- Al2S3 (aluminum sulfide) [Cc, monoclinic], on the lattice of Ga2S3: GGA-PBEsol (remark: doubtful) electron effective mass 0.30 m_e
- Ga2AlP2Sb [P3m1], on the lattice of Ga2AlAs2Sb: GGA-PBEsol Hill-averaged shear modulus GH 36.17 GPa, modulus of elasticity (Hill average) 86.96 GPa, C11 99.88 GPa, C12 27.51 GPa, C13 17.40 GPa, C33 113.3 GPa
- LuTaO4 (lutetium tantalate) [I-4m2, tetragonal]: WC E_f -3.21 eV atom⁻¹
- W3Cr5 [Cmm2, orthorhombic]: PET-OMat-S (machine-learned potential) Hill-averaged shear modulus GH 124.5 GPa, modulus of elasticity (Hill average) 318.1 GPa, isotropic Poisson ratio (VRH) 0.278, isotropic aggregate VP 5.701 km/s, polycrystalline shear wave velocity 3.162 km/s, θD from elastic constants 440.1 K
- Nb2O5 (niobium pentoxide) [Pmmn, orthorhombic], on the lattice of V2O5: LDA (remark: doubtful: it relaxed to a cell whose proportions differ from the given one's by over 8%) calculated smallest direct gap 2.525 eV [observed: unstrained Nb2O5 (orthorhombic, Pbam): band gap 3.5 eV]
- enargite Cu3AsS4: HSE calculated Eg 0.68 eV [observed: band gap 1.24 eV]
- ordered Ge0.125Si0.875 [Cm, monoclinic], at 2 GPa: Tersoff (force field) (remark: without LO-TO splitting) highest Γ-point phonon frequency 545 cm⁻¹
- IrCu2Al3 [Fmm2, orthorhombic], at 3 GPa: GGA-PBEsol atomic volume 13.4 Å3/atom
- ordered AlSb0.25As0.75 [P-43m, cubic]: LDA (VWN) harmonic mean of the directional hole effective masses 0.173 m_e
- wurtzite gallium nitride [P6_3mc, hexagonal], +1.5% biaxial strain in the (0001) plane, other dimensions held: r²SCAN strain-induced change in total energy 8.160 meV atom⁻¹, mean biaxial stress (tension positive) 7.396 GPa
- Au2CuInSn [P3m1], -4.5% biaxial strain in the (11-20) plane: GGA-PBE mean density of states in a window of roughly ±0.2 eV centred on EF 0.322 states/eV per atom, strain-induced change in total energy 18.29 meV atom⁻¹, mean biaxial stress (tension positive) -3.485 GPa
- ordered Hf0.5Zr0.5N [P-6m2, hexagonal], -1% biaxial strain in the (0001) plane: GGA-PBE mean density of states in a window of roughly ±0.2 eV centred on EF 0.268 states/eV per atom
- YGaN2 [R-3m, rhombohedral]: PET-MAD-S 1.6 (machine-learned potential) (remark: without LO-TO splitting) highest Γ-point phonon frequency 626 cm⁻¹
- ordered In0.5Ga0.5Se, isolated sheet, +1.5% biaxial strain in its plane: GGA-PBE electron effective mass 0.16 m_e
- CoPdSbAs [Pmm2, orthorhombic]: r²SCAN atomic volume 17.0 Å3/atom
- Ca4NSbBr2 [I-4m2]: GGA-PBEsol (remark: doubtful) harmonic mean of the directional hole effective masses 0.887 m_e
- rock-salt lanthanum monoselenide: GGA-PBE bulk modulus K 69 GPa [observed: bulk modulus 74 GPa]
- Ge2Sn9C [P3m1, trigonal]: PET-MAD-S 1.6 (machine-learned potential) Hill-averaged shear modulus GH 18.53 GPa, modulus of elasticity (Hill average) 49.21 GPa, C11 69.80 GPa, C12 36.27 GPa, C13 30.90 GPa, C33 94.23 GPa
- Hf2ZrCr2N5 [R3m, rhombohedral], +1.5% biaxial strain in the (0001) plane: TPSS mean density of states in a window of roughly ±0.2 eV centred on EF 0.256 states/eV per atom, degree of spin polarisation around EF -33.26 %, maximum local spin moment 2.435 μB
- ordered Sn0.5Ge0.25Si0.25O2 [P2/m, monoclinic]: GGA-PBE harmonic mean of the directional hole effective masses 1.484 m_e
- In2GaP3 [P3m1, trigonal]: r²SCAN calculated Eg 0.81 eV
- ordered Mg0.5Cd0.5SnO2 [Pm, monoclinic]: GGA-PBE calculated Eg 0.86 eV
- ordered W0.5Mo0.5S1.5Te0.5 [P3m1, trigonal]: LDA (remark: doubtful: the gap is so narrow that the bands may be crossed or inverted) calculated smallest direct gap 1.312 eV
- CoNi3Si8 [Pmmm, orthorhombic], -0.75% biaxial strain in the (001) plane: r²SCAN unit cell dimension a 3.762 Å, unit-cell edge length b 5.275 Å, lattice parameter c 7.623 Å, crystal density 5.046 g/cm3, average nearest-neighbor distance ⟨dNN⟩ 2.294 Å, shortest center-to-vertex distance in the Ni coordination polyhedron 2.298 Å
- HfSi3O8 [P2/m]: revPBE atomic volume 9.3 Å3/atom
- TiSi2O6 [C2, monoclinic], -1.5% biaxial strain in the (001) plane: RPBE calculated Eg 4.16 eV
- ordered Na2AuSb0.5As0.5 [Amm2, orthorhombic]: PET-MAD-S 1.6 (machine-learned potential) Hill-averaged shear modulus GH 13.23 GPa, modulus of elasticity (Hill average) 33.93 GPa
- HfSnTe4 [P-3m1, trigonal]: PBE+D3(BJ) crystal density 7.418 g/cm3, average nearest-neighbor distance ⟨dNN⟩ 2.912 Å, unit cell dimension a 3.994 Å, lattice parameter c 13.08 Å, mean distance d_avg of the 3 nearest atoms from the Te site 2.912 Å
- Y2OTe2 [P-6m2, hexagonal]: r²SCAN electron effective mass 0.54 m_e
- AuGaO3 [C2/c, monoclinic], on the lattice of AuAlO3: GGA-PBEsol calculated Eg 1.04 eV
- ordered ZnS0.4Se0.2Te0.4 [F222, orthorhombic]: Stillinger-Weber (force field) E − E(Imm2 ordering) 0.992 meV atom⁻¹
- ordered MgSe0.5Te0.5 [R3m, rhombohedral]: GGA-PBEsol (remark: without LO-TO splitting) highest Γ-point phonon frequency 297 cm⁻¹